macedonite (lead titanate), biaxial ε∥ = -1.6%, (110) plane by PBE0 -> computed lowest direct bandgap 4.232 eV
In₂Al₂Sb₃As (R3m), in the Ga₂Al₂Sb₃As lattice by HSEsol -> computed lowest direct bandgap 0.559 eV
wurtzite boron phosphide (P6₃mc), biaxial ε∥ = -0.5%, (0001) plane by GW (G0W0@PBE) -> computed lowest direct bandgap 3.643 eV; vs experimental value: BP (F-43m): smallest direct gap = 4.25 eV (film, photo- and electroreflectance)
AlBN₂ (P3m1) by mBJ -> computed lowest direct bandgap 5.550 eV
zinc-blende CdS (F-43m) by PBEsol+D3(BJ) -> computed lowest direct bandgap 0.914 eV; vs experimental value: band gap = 2.41 eV (cubic)
HfSnO₄ (Pmn2₁), at 2 GPa by PBE -> computed lowest direct bandgap 2.252 eV
bismuth selenide (Bi₂Se₃), two-dimensional (2D) nanosheet by r2SCAN -> computed lowest direct bandgap 1.516 eV
Mg₄H₂O₅ (P-3m1), uniaxially strained by +1.5% along [1-100], zero transverse strain by PBE+D3(BJ) -> computed lowest direct bandgap 4.298 eV
anatase hafnium oxide by LDA -> computed lowest direct bandgap 4.620 eV; vs experimental value: HfO2 (phase not stated): smallest direct gap = 5.9 eV
Ba₂TiSnO₆ (P4/mmm), biaxial ε∥ = +1%, (001) plane by PBEsol0 -> computed lowest direct bandgap 4.148 eV
ScBi₂SbTe₆ (R3m), +2.4% biaxial strain parallel to (0001), zero out-of-plane strain by PBE+D3(BJ) -> computed lowest direct bandgap 0.410 eV
Lu2ScAlO6 (P4/mmm) by r2SCAN -> computed lowest direct bandgap 3.109 eV
GeSb₂Se₂Te₂, two-dimensional (2D) nanosheet by r2SCAN -> computed lowest direct bandgap 0.383 eV
CdZn2S2Se (Imm2) by HSE06@PBE -> computed lowest direct bandgap 2.250 eV
InGaAl₂N₄ (P-42m), biaxial ε∥ = +1%, (001) plane by GW (G0W0@PBE) -> computed lowest direct bandgap 3.039 eV
MgTiS₃ (Cm) by r2SCAN -> computed lowest direct bandgap 0.314 eV